compound & space group & system & experiment & method & remark & computed direct band gap [eV] \\
\hline
LaBiO3 & P21/c & - & - & TASK & - & 2.995 \\
Al$_{3}$InPAs$_{3}$ (11-20) & R3m & d$_{slab}$ = 6.1 Å & - & HSE06 & - & 1.112 \\
orthorhombic zinc germanium nitride (010) & Pna2$_{1}$ & d$_{slab}$ = 9.6 Å & bulk ZnGeN2 (orthorhombic, Pna21): band gap 3.3 eV (direct) & PBEsol & - & 1.622 \\
CdGe$_{2}$O$_{5}$ (010) & P-1 & d$_{slab}$ = 9.9 Å & - & r2SCAN & - & 2.106 \\
Hg5S2Te3 & I-4m2 & (100) surface, 4.4 Å film & - & HSE06 & doubtful: the cells may differ in a second way, such as a distortion that only some of them made, so their differences needn't come from the stated change & 1.577 \\
Cu$_{2}$SiO$_{3}$ & Cmc2$_{1}$ & - & - & sX-LDA & - & 3.250 \\
PbCd3S4 & Cm & (010) surface, 8.4 Å film & - & LDA & - & 1.404 \\
In$_{5}$NP$_{2}$Sb$_{2}$ (11-20) & R3m & d$_{slab}$ = 4.2 Å & - & HSEsol & - & 2.116 \\
CdAg$_{2}$GeS$_{4}$ (100) & I-42m & d$_{slab}$ = 11.2 Å & bulk CdAg2GeS4 (Pna21): band gap 2.32 eV (UV/vis/NIR diffuse reflectance) & HSE06 & - & 2.081 \\
ZnCaO$_{2}$ (001) & Pnma & d$_{slab}$ = 10.7 Å & - & HSE06 & - & 3.546 \\
Pb$_{4}$MgS$_{4}$Se & C2/m & - & - & HSE06 & - & 1.549 \\
Ag2AsNaO4 (100) surface & I-42m & d_slab = 9.9 Å & - & HSE06 & - & 2.262 \\
Ge3Si6C & R3m & (11-20) surface, 7.5 Å film & - & HSE06 & doubtful & 0.272 \\
CdCaI$_{4}$ & C2/m & isolated sheet, 1-layer slab & - & GW (G0W0 from r2SCAN) & - & 5.162 \\
AlGa$_{2}$Sb$_{3}$ & Cmc2$_{1}$ & - & - & HSE06 & - & 0.991 \\
Al$_{2}$Mg$_{2}$S$_{3}$Te$_{2}$ & P-3m1 & isolated sheet, 1-layer slab & - & sX-LDA & - & 3.427 \\
SnPb$_{4}$S$_{5}$ & C2/m & - & - & N12-SX & - & 0.778 \\
AuAgFr$_{2}$Cl$_{6}$ (100) & I4/mmm & d$_{slab}$ = 14.5 Å & - & r2SCAN & - & 1.115 \\
Sn$_{2}$Ge$_{3}$SeTe$_{4}$ (11-20) & R3m & d$_{slab}$ = 6.5 Å & - & PBEsol & doubtful: the cell's symmetry or starting geometry may have kept it from a lower structure & 0.447 \\
Cd2ZnSe3 & P31m & (10-10) surface, 6.3 Å film & bulk Cd2ZnSe3 (alloy, P63mc): band gap 1.99 eV (295 K, photoluminescence) & HISS & - & 3.227 \\
Sn$_{2}$GeS$_{2}$Se$_{4}$ & C2/m & isolated sheet, layer count 2 & - & SCAN+rVV10 & - & 0.677 \\
RhMnTiGe & F-43m & - & - & r2SCAN & - & 0.547 \\
PtSbAs (001) & P2$_{1}$3 & d$_{slab}$ = 12.4 Å & - & N12-SX & - & 0.360 \\
Hg$_{2}$CdSTe$_{2}$ (100) & Imm2 & d$_{slab}$ = 6.7 Å & - & rev-vdW-DF2 & - & 0.534 \\